Computed values

With r²SCAN+U, we obtain for Sr2Mn(OH)6 [P21/c] a mean Mn spin magnetic moment including the spin polarization it induces of 5 μB. Calculations on CsNa<sub>2</sub>BO<sub>3</sub> [#59] with r²SCAN yield a mean net atomic charge of Cs from Bader analysis of 0.80 e, a mean net atomic charge of Na from Bader analysis of 0.87 e, a mean net atomic charge of B from Bader analysis of 2.37 e and a mean net atomic charge of O from Bader analysis of -1.64 e. With r²SCAN, we obtain for PtAu<sub>5</sub>Zn<sub>6</sub> [#71] a volume-normalised absorption cross-section of a small spherical particle in water over 400–700 nm of 22 μm²/μm³ and a volume-normalised absorption cross-section of a small spherical particle in water over 700–1350 nm of 1.1 μm²/μm³. Calculations on MgRh<sub>6</sub>P<sub>4</sub> [#187] with r²SCAN yield a N_4d(E<sub>F</sub>) of Rh in states/(eV·Rh atom) of 0.50 and a N_3p(E<sub>F</sub>) of P in states/(eV·P atom) of 0.24. With r²SCAN, we obtain for SrAuSn [#12] an atomic volume of 26.6 Å3/atom. Experimentally, SrAuSn (Pnma) has a volume of 25.91 Å³/atom (diffraction). With r²SCAN, we obtain for Sr<sub>2</sub>MgZn<sub>5</sub> [#63] an intensity reflection coefficient at 450 nm of 57 %, an intensity reflection coefficient at 550 nm of 67 %, an intensity reflection coefficient at 633 nm of 71 % and an intensity reflection coefficient at 650 nm of 71 %. With HSE06, we obtain for MgNi<sub>3</sub>(P<sub>2</sub>O<sub>7</sub>)<sub>2</sub> [#14] a calculated band gap E<sub>g</sub> of 5.33 eV. Calculations on Cs<sub>2</sub>TlIrCl<sub>6</sub> [#225] with r²SCAN+rVV10 yield a highest ν<sub>NQR</sub>(Cl) of 19.5 MHz. Calculations on Ti<sub>3</sub>Ta<sub>3</sub>Pt<sub>2</sub> [#155] with r²SCAN yield a K<sub>0</sub> of 209 GPa. Calculations on Lu<sub>5</sub>NiPb<sub>3</sub> [#193] with r²SCAN yield a mean Lu Bader volume of 17.3 Å3, a mean Ni Bader volume of 22.9 Å3 and a mean Pb Bader volume of 38.6 Å3. Calculations on LiHoSn [#186] with r²SCAN yield a shortest Li–Sn distance of 2.69 Å and a shortest Li–Ho distance of 3.09 Å. Calculations on Cd<sub>6</sub>PdO<sub>8</sub> [#225] with r²SCAN yield an E_above_hull of 0.0 meV atom⁻¹, an E<sub>coh</sub> of 3.35 eV per atom and a density ρ of 7.47 g/cm^3. With r²SCAN, we obtain for Ni<sub>3</sub>Pd<sub>3</sub>S<sub>8</sub> [#166] an elastic shear modulus of 30.8 GPa, an elastic modulus of 85.0 GPa, a lateral contraction ratio ν of 0.38, a density ρ of 5.40 g/cm^3, a bulk modulus under hydrostatic loading of 115 GPa and a Ranganathan–Ostoja-Starzewski anisotropy index of 0.06. With HSE06, we obtain for C16H17ClO6 [C2] a calculated smallest direct gap of 4.92 eV and a calculated band gap including spin-orbit coupling of 4.89 eV. With r²SCAN, we obtain for CdAs [#61] a m<sub>e</sub>* along a of 0.20 m_0, an effective mass of electrons along the crystallographic b axis of 0.23 m_0 and an electron m* (∥ c) of 0.31 m_0. With r²SCAN, we obtain for Eu2Si2O7 [P21/c] a formation energy of -3.15 eV per atom.